- Y5La3Sb8 (R-3m): MACE-MPA-0 (machine-learned potential) Hill shear modulus 33.11 GPa, Young's modulus (Voigt–Reuss–Hill average) 82.69 GPa, single-crystal elastic constant C11 96.72 GPa, single-crystal elastic constant C12 29.15 GPa, single-crystal elastic constant C13 39.24 GPa, single-crystal elastic constant C33 85.28 GPa
- Li$_9$Mg$_2$CdO$_3$ (No. 164): MACE-MPA-0 (machine-learned potential) Hill shear modulus 25.06 GPa, Young's modulus (Voigt–Reuss–Hill average) 62.59 GPa, single-crystal elastic constant C11 81.46 GPa, single-crystal elastic constant C12 24.84 GPa, single-crystal elastic constant C13 18.41 GPa, single-crystal elastic constant C33 87.65 GPa
- CrNi$_3$ (No. 47): MACE-MPA-0 (machine-learned potential) Hill shear modulus 104.4 GPa, Young's modulus (Voigt–Reuss–Hill average) 267.6 GPa, Voigt-Reuss-Hill Poisson ratio ν$_{VRH}$ 0.282, polycrystalline P-wave velocity 6.354 km/s, S-wave velocity of the polycrystalline material 3.500 km/s, Debye temperature (elastic) 520.4 K
- Ir$_3$GaC (No. 221): MACE-MPA-0 (machine-learned potential) Hill shear modulus 58.06 GPa, Young's modulus (Voigt–Reuss–Hill average) 160.4 GPa, single-crystal elastic constant C11 378.1 GPa, single-crystal elastic constant C12 148.4 GPa, single-crystal elastic constant C44 35.39 GPa, Voigt-Reuss-Hill Poisson ratio ν$_{VRH}$ 0.381
- CdHgSe2 (R3m): PET-OMat-S+D3(BJ) (machine-learned potential) Hill shear modulus 13.67 GPa, Young's modulus (Voigt–Reuss–Hill average) 37.46 GPa, single-crystal elastic constant C11 71.42 GPa, single-crystal elastic constant C12 38.70 GPa, single-crystal elastic constant C13 33.98 GPa, single-crystal elastic constant C33 75.71 GPa
- tungsten carbide (No. 194): PET-MAD-S 1.6 (machine-learned potential) Hill shear modulus 273.8 GPa, Young's modulus (Voigt–Reuss–Hill average) 656.4 GPa, energy relative to the WC-type phase 230.0 meV per atom, Voigt-Reuss-Hill Poisson ratio ν$_{VRH}$ 0.199, polycrystalline P-wave velocity 6.865 km/s, S-wave velocity of the polycrystalline material 4.210 km/s; vs expt.: WC (P-6m2): shear modulus = 280 GPa, Young's modulus = 700 GPa (approximate), Poisson's ratio = 0.21 (ceramic), longitudinal speed of sound = 7060 m/s, or 7.06 km/s (ceramic, hot-pressed armor-grade), transverse speed of sound = 4.4 km/s (ceramic, 98.5% dense, sound velocity measurement)
- AgCuHgGeSe$_4$ (No. 39): PET-OMat-S (machine-learned potential) Hill shear modulus 15.81 GPa, Young's modulus (Voigt–Reuss–Hill average) 42.78 GPa, maximum phonon frequency at Γ (simulation cell) 243.0 1/cm, energy per atom referenced to the I$\bar{4}$ atomic arrangement 30.94 meV per atom, Voigt-Reuss-Hill Poisson ratio ν$_{VRH}$ 0.353, polycrystalline P-wave velocity 3.381 km/s
- In$_4$B$_2$Sb$_3$As$_3$ (No. 115): PET-MAD-S 1.6 (machine-learned potential) Hill shear modulus 28.32 GPa, Young's modulus (Voigt–Reuss–Hill average) 73.84 GPa, single-crystal elastic constant C11 92.84 GPa, single-crystal elastic constant C12 41.65 GPa, single-crystal elastic constant C13 48.13 GPa, single-crystal elastic constant C33 104.9 GPa
- BaAg$_4$Sn (No. 216): DFT-PBEsol Hill shear modulus 26.00 GPa, Young's modulus (Voigt–Reuss–Hill average) 69.57 GPa, single-crystal elastic constant C11 96.26 GPa, single-crystal elastic constant C12 59.17 GPa, single-crystal elastic constant C44 32.60 GPa, Voigt-Reuss-Hill Poisson ratio ν$_{VRH}$ 0.338
- Fe$_2$Co$_2$Ni (No. 160): SevenNet-l3i5 (machine-learned potential) Hill shear modulus 82.80 GPa, Young's modulus (Voigt–Reuss–Hill average) 210.5 GPa, single-crystal elastic constant C11 345.4 GPa, single-crystal elastic constant C12 114.2 GPa, single-crystal elastic constant C13 28.00 GPa, single-crystal elastic constant C33 354.6 GPa
- AuGaSe$_2$ (No. 12), on the lattice of AuAlSe2: PET-OMAD-S (machine-learned potential) Hill shear modulus 15.41 GPa, Young's modulus (Voigt–Reuss–Hill average) 43.07 GPa, Voigt-Reuss-Hill Poisson ratio ν$_{VRH}$ 0.397, polycrystalline P-wave velocity 3.394 km/s, S-wave velocity of the polycrystalline material 1.401 km/s, Debye temperature (elastic) 167.3 K
- Cd$_2$SnGeP$_4$ (No. 39): PET-OMat-S+D3(BJ) (machine-learned potential) Hill shear modulus 31.06 GPa, Young's modulus (Voigt–Reuss–Hill average) 80.21 GPa, maximum phonon frequency at Γ (simulation cell) 388.4 1/cm, energy per atom referenced to the I$\bar{4}$ atomic arrangement 26.85 meV per atom, Voigt-Reuss-Hill Poisson ratio ν$_{VRH}$ 0.291, polycrystalline P-wave velocity 4.730 km/s
- CsGeN (No. 129): PET-MAD-S 1.6+D3(BJ) (machine-learned potential) Hill shear modulus 6.42 GPa, Young's modulus (Voigt–Reuss–Hill average) 16.19 GPa, Voigt-Reuss-Hill Poisson ratio ν$_{VRH}$ 0.261, polycrystalline P-wave velocity 2.297 km/s, S-wave velocity of the polycrystalline material 1.306 km/s, Debye temperature (elastic) 135.8 K
- Hg$_3$ZnSe$_2$Te$_2$ (No. 160): Stillinger-Weber (force field) Hill shear modulus 16.79 GPa, Young's modulus (Voigt–Reuss–Hill average) 45.17 GPa, single-crystal elastic constant C11 68.54 GPa, single-crystal elastic constant C12 36.46 GPa, single-crystal elastic constant C13 36.74 GPa, single-crystal elastic constant C33 83.10 GPa
- ZrHfCu (No. 129): SevenNet-l3i5 (machine-learned potential) Hill shear modulus 34.59 GPa, Young's modulus (Voigt–Reuss–Hill average) 93.52 GPa, single-crystal elastic constant C11 151.0 GPa, single-crystal elastic constant C12 77.20 GPa, single-crystal elastic constant C13 90.24 GPa, single-crystal elastic constant C33 130.3 GPa
- Ti7Cu (I4/mmm): PET-OMat-S (machine-learned potential) Hill shear modulus 25.35 GPa, Young's modulus (Voigt–Reuss–Hill average) 70.32 GPa, single-crystal elastic constant C11 117.2 GPa, single-crystal elastic constant C12 95.47 GPa, single-crystal elastic constant C13 97.13 GPa, single-crystal elastic constant C33 119.7 GPa